C2H5NaO6P2Zn (P21/c): calculated and measured properties

Volume. Calculations give 10.5 Å³/atom with r2SCAN+rVV10. Experiment gives 10.84 Å³/atom (293 K, diffraction).